[HSE] AgTaWMo intermetallic [No. 47]: formation energy = 0.44 eV per atom
[HSE] MgCN₂ (magnesium cyanamide) [No. 166], -0.5% uniaxial strain parallel to [0001]: lattice constant a = 3.275 Å, lattice constant c = 14.03 Å, density = 2.458 g/cm³, mean distance to the nearest neighbour = 1.465 Å, shortest distance from C to its first shell of neighbours = 1.221 Å, longest distance from C to its first shell of neighbours = 1.221 Å [experiment: unstrained MgCN2 (R-3m): a = 3.273, c = 14.128 Å (powder X-ray diffraction)]
[HISS] CaHOF [No. 31]: calculated band gap = 7.94 eV
[r²SCAN] cesium indium selenide CsInSe₂ [No. 15]: formation energy = -1.12 eV per atom
[HSE] PdCuAl₂ intermetallic [No. 225] (remark: doubtful: it includes the strain energy of another functional's geometry): formation energy = -0.65 eV per atom
[SevenNet-0 (machine-learned potential)] AlTiPt6 [P4/mmm]: elastic constant C44 = 52.17 GPa, Poisson's ratio (Hill average) = 0.391, longitudinal speed of sound in a polycrystal = 4.093 km/s, transverse speed of sound in a polycrystal = 1.734 km/s, elastic Debye temperature = 235.2 K
[GGA-PBEsol] Ga₃Al₅As₄Bi₄ [No. 160]: volume = 27.1 Å³ per atom
[DFT-LDA] NbTi₃Sb₂P₂ [No. 156]: density of states within about 0.2 eV of the Fermi level = 0.430 states/eV per atom
[GGA-PBEsol] BaH₄O₂BrCl [No. 8] (remark: without LO-TO splitting): highest zone-center phonon frequency = 3408 cm⁻¹
[r2SCAN+rVV10] Tl₂In₃Cl₂Br₃ [No. 8]: formation energy = -0.96 eV per atom
[PBE0] gallium aluminum nitride GaAl₂N₃ [No. 119]: calculated band gap = 5.21 eV [experiment: GaAl2N3 (alloy, P63mc): band gap = 4.87 eV (film, optical transmittance and reflectance)]
[GGA-PBEsol] gray antimony (Sb), (101̄0)-plane biaxial strain: -1.5%: lowest optical phonon at the zone centre (negative if imaginary) = 75.82 cm⁻¹